Computed values

Cu-Au-Ga compound Cu3Au3Ga2 (Fmmm)
functional: HSE06
remark: doubtful: it relaxed to a cell whose proportions differ from the given one's by over 8%
volume per atom: 15.0 Å^3/atom

Ta2O5 (C2/m), at 12 GPa
functional: PET-OMAD-S (machine-learned potential)
volume per atom: 12.7 Å^3/atom
observed: Ta2O5 (Pmmm) at ambient pressure: volume = 12.73 Å³/atom (diffraction)

Y2Ti2GeSi (P4mm)
functional: PET-OMat-S (machine-learned potential)
volume per atom: 20.8 Å^3/atom

Ti2CuAg3 (P-6m2), +1.5% biaxial strain in the (11-20) plane
functional: EAM (force field)
volume per atom: 17.2 Å^3/atom

CuAg4Sn (C2/m)
functional: PBEsol
volume per atom: 16.8 Å^3/atom

W2CrSe4Te2 (P3m1), -1.2% uniaxial strain along [0001]
functional: r2SCAN+rVV10
remark: not the ground state; doubtful
volume per atom: 22.1 Å^3/atom

LiNbO3-type ZnPbO3
functional: AM05
volume per atom: 12.3 Å^3/atom

Sc-Ag-Al compound Sc3AgAl2 (P4/mmm)
functional: SevenNet-l3i5 (machine-learned potential)
volume per atom: 19.7 Å^3/atom